MgCN2 in No. 166
functional: DFT (LDA)
volume: 10.4 Å³ per atom

A15 AuV3, +1% uniaxial strain along [110]
functional: DFT (r2SCAN)
volume: 14.3 Å³ per atom
experiment: unstrained AuV3 (Pm-3m): volume 15.57 Å³/atom (diffraction)

Ag3InGa2Se6 in C2/m, +3% uniaxial strain along [100]
functional: PET-MAD-S 1.6 (machine-learned potential)
volume: 21.2 Å³ per atom

ZrScTi2Ni8Ga4 in I4/mmm
functional: PET-OMat-S (machine-learned potential)
volume: 13.4 Å³ per atom

CdZnTlBO3Cl2 in No. 146, at 0.5 GPa
functional: hybrid DFT (HSE06)
volume: 23.1 Å³ per atom

Mn3Al5 in Cmmm, -1.5% biaxial strain in the (001) plane
functional: PET-OMat-S (machine-learned potential)
volume: 13.5 Å³ per atom

GaIn3Ca2B4O14 in No. 146
functional: SevenNet-0 (machine-learned potential)
volume: 15.9 Å³ per atom

Al3Cu2IrHf3 in No. 189, at 12 GPa
functional: MACE-MPA-0 (machine-learned potential)
volume: 15.4 Å³ per atom

TiZrSr2O6 in No. 123
functional: TM
volume: 13.2 Å³ per atom

r-BN in R3m, at 1.5 GPa
functional: r²SCAN+rVV10
volume: 8.5 Å³ per atom
experiment: BN (F-43m) at ambient pressure: volume 5.91 Å³/atom (diffraction)

SnCuZr6 in No. 200, +1% uniaxial strain along [111]
functional: DFT (r2SCAN)
volume: 21.3 Å³ per atom

Cu4HfSc5 in No. 123
functional: PET-OMat-S (machine-learned potential)
volume: 18.4 Å³ per atom